Computed values

Task: estimate the PBEsol+DMFT result for trigonal FeCo2Ir6 (P-31m) (remark: not the ground state).
Answer: computed band gap 0.00 eV

Task: estimate the HISS result for monoclinic Ta5Au (C2/m).
Answer: computed band gap 0.00 eV

Task: estimate the DFT-LDA result for Mg5ZnO6 (P-6m2).
Answer: computed band gap 2.75 eV

Q: What does DD-RSH-CAM+SOC give for zircon LuVO4 (under uniaxial strain of +2% in the [110] direction, other dimensions fixed)?
A: The computed band gap is 6.09 eV.
In the lab, unstrained LuVO4 (I41/amd) shows a band gap of 3.79 eV (normal-incidence reflectance maximum).

Task: estimate the DSH result for tetragonal AlB4N5 (I-4) ((001)-plane biaxial strain: +4.5%).
Answer: computed band gap 5.26 eV

Q: What does r2SCANh give for TiSiC2 (R3m) (at 1.5 GPa)?
A: The computed band gap is 2.11 eV.

Task: estimate the HSE06 hybrid DFT result for monoclinic Al4N3P (Pm) ((001)-plane biaxial strain: -1.5%).
Answer: computed band gap 1.35 eV

Q: What does HSE06 hybrid DFT give for tetragonal MgLaSn2 (P4/mmm)?
A: The computed band gap is 0.00 eV.

Q: What does HSE06 hybrid DFT give for rhombohedral BaB2HfO6 (R-3) (ε_[11-20] = -1%, uniaxial)?
A: The computed band gap is 6.77 eV.

Q: What does HSE06 hybrid DFT give for Hg3CdS4 (P-43m)?
A: The computed band gap is 0.81 eV.

Q: What does HSE06 hybrid DFT give for cubic perovskite CsMgCl3?
A: The computed band gap is 5.51 eV.
When CsMgCl3 (P63/mmc) is measured, the band gap is 8.5 eV.

Task: estimate the HSEsol+SOC result for tetragonal TiMoRu3Ni3 (P4mm).
Answer: computed band gap 0.00 eV